Computed values

When Al<sub>2</sub>InN<sub>3</sub> (space group P-3m1, trigonal) (at 9 GPa) is calculated with PBEsol on HSE06 bands+SOC, the direction-averaged μ<sub>e</sub> at room temperature is 481.2 cm²/Vs, the electron mobility perpendicular to the c axis at room temperature is 453.6 cm²/Vs, the c-axis electron mobility at room temperature is 536.4 cm²/Vs, the p-type carrier mobility at room temperature (orientational average) is 52.20 cm²/Vs, the μ<sub>h</sub> in the basal plane at room temperature is 35.04 cm²/Vs and the out-of-plane (c-axis) hole mobility at room temperature is 86.52 cm²/Vs. We ran LDA on ordered KTlSe<sub>1.5</sub>S<sub>0.5</sub> (space group Fmm2, orthorhombic) and found that its V/N is 26 Å³/atom. We ran PBEsol on YFr<sub>3</sub>F<sub>6</sub> (space group I4/m, tetragonal) and found that its V/N is 24 Å³/atom. When OsSrRb<sub>2</sub>O<sub>6</sub> (space group Fm-3m, cubic) is calculated with MACE-MPA-0 (machine-learned potential), the bulk elastic modulus is 64 GPa. We ran GFN1-xTB (tight binding) on GeBi<sub>2</sub>Te<sub>4</sub> (space group R-3m, rhombohedral) (-0.5% uniaxial strain along [0001]) (remark: without LO-TO splitting) and found that its maximum zone-center phonon frequency (no LO-TO splitting) is 180 1/cm. In experiments on unstrained GeBi2Te4 (R-3m), the highest zone-centre phonon is 152 cm⁻¹ (single crystal, 300 K, Raman scattering). When AlB2-type Ga<sub>2</sub>Ba is calculated with rev-vdW-DF2, the theoretical VBM–CBM gap is 0.0 eV. When NbAl5 (space group P6322) is calculated with LDA, the DOS within ~0.4 eV of E<sub>F</sub> is 0.581 states/eV per atom. When InCu<sub>2</sub> (space group Cmcm, orthorhombic) (at 2 GPa) is calculated with HISS, the lowest zone-centre optic mode frequency (negative when imaginary) is 48.53 1/cm. We ran LDA on SiGe4C (space group P3m1) (at 6 GPa) (remark: without LO-TO splitting) and found that its maximum zone-center phonon frequency (no LO-TO splitting) is 679 1/cm. We ran PBEsol on Ba2TiSnO6 (space group Fm-3m) and found that its formation energy per atom is -2.8 eV/atom. When Cu<sub>2</sub>ScYGe<sub>2</sub> (space group P3m1, trigonal) is calculated with HSE12s+SOC, the V/N is 18 Å³/atom. We ran HSE06 on MgBa<sub>2</sub>S<sub>3</sub> (space group Immm, orthorhombic) and found that its theoretical direct band gap is 3.121 eV. When LuB2C2 (space group I4/mcm) is calculated with PBEsol, the theoretical VBM–CBM gap is 0.0 eV. In experiments on LuB2C2 (phase not stated), the band gap is 0 eV (a metal, no gap). When MgGa2 (space group R-3m) is calculated with LDA, the V/N is 20 Å³/atom. Experiment gives MgGa2 (P63/mmc) a volume of 19.01 Å³/atom (diffraction). When ordered Mg<sub>0.25</sub>Cd<sub>0.25</sub>Zn<sub>0.5</sub>O (space group I-4m2, tetragonal) (+1% biaxial strain in the (001) plane) is calculated with M06-2X, the theoretical direct band gap is 7.253 eV. We ran MACE-MPA-0 (machine-learned potential) on FeLuSr<sub>2</sub>O<sub>6</sub> (space group Fm-3m, cubic) (remark: not the ground state) and found that its Hill-averaged shear modulus G<sub>H</sub> is 62.71 GPa, its VRH-averaged elastic modulus E is 160.4 GPa, its elastic modulus C<sub>11</sub> is 215.7 GPa, its elastic modulus C<sub>12</sub> is 73.67 GPa, its elastic modulus C<sub>44</sub> is 57.70 GPa and its ν<sub>H</sub> is 0.279. When AlAgS<sub>2</sub> (space group R-3m, rhombohedral) (+1% biaxial strain in the (0001) plane) is calculated with r2SCAN, the V/N is 20 Å³/atom. Experiment gives unstrained AlAgS2 (P3m1) a volume of 18.14 Å³/atom (diffraction). We ran SevenNet-0 (machine-learned potential) on Ca2MgPd2 (space group Immm) and found that its V/N is 23 Å³/atom. When Na<sub>2</sub>KAs (space group R3m, rhombohedral) is calculated with HSE06, the theoretical direct band gap is 0.485 eV. When Al<sub>2</sub>Ga<sub>3</sub>Sc (space group P-3m1, trigonal) is calculated with MS2, the formation energy per atom is -0.3 eV/atom. We ran HSE06 on ordered Mg<sub>0.75</sub>Zn<sub>0.25</sub>S (space group R-3m, rhombohedral) (on the lattice of Mg3ZnSe4) and found that its theoretical direct band gap is 2.828 eV. When Al<sub>9</sub>PtMoW (space group P312, trigonal) is calculated with PBEsol+DMFT, the max. long-lived d moment (PM state) is 0.169 Bohr magnetons, the largest unscreened (instantaneous) d-shell local moment is 1.775 Bohr magnetons and the quasi-particle mass in units of the bare band mass is 1.063. We ran PBEsol on Al<sub>4</sub>BAs<sub>3</sub>P<sub>2</sub> (space group R3m, rhombohedral) and found that its V/N is 20 Å³/atom. We ran r2SCAN on Pd4Ag4AlGa (space group Cmmm) and found that its bulk elastic modulus is 134 GPa. We ran PBEsol on AlIrMo<sub>4</sub>Nb<sub>2</sub> (space group Pm, monoclinic) and found that its lowest zone-centre optic mode frequency (negative when imaginary) is 100.8 1/cm. We ran HSE06 on GaPtHf (space group P6<sub>3</sub>/mmc, hexagonal) and found that its V/N is 17 Å³/atom. We ran PBEsol on AgLi<sub>3</sub>Sr<sub>3</sub>BaAs<sub>4</sub> (space group Cm, monoclinic) (remark: doubtful) and found that its electron band mass is 0.37 m₀. When RuAl2 (space group Fddd) (+1% biaxial strain in the (100) plane) is calculated with HSE06, the theoretical direct band gap is 1.705 eV, the total energy per atom referenced to zero strain is 3.525 meV per atom and the average in-plane stress (tensile positive) is 4.066 GPa. When ZnSrF<sub>5</sub> (space group C2/c, monoclinic) is calculated with PBEsol, the lowest zone-centre optic mode frequency (negative when imaginary) is 29.68 1/cm. When ZnCu<sub>2</sub>Cl<sub>4</sub> (space group P-42m, tetragonal) is calculated with GFN1-xTB (tight binding), the bulk elastic modulus is 25 GPa. We ran PET-OMat-S (machine-learned potential) on Cr2GaB (space group P63/mmc) (remark: without LO-TO splitting) and found that its maximum zone-center phonon frequency (no LO-TO splitting) is 703 1/cm. When ZrTl<sub>2</sub>Br<sub>5</sub>I (space group I4mm, tetragonal) (on the lattice of Cs2ZrBr5I) is calculated with evGW@r2SCAN, the theoretical VBM–CBM gap is 5.0 eV.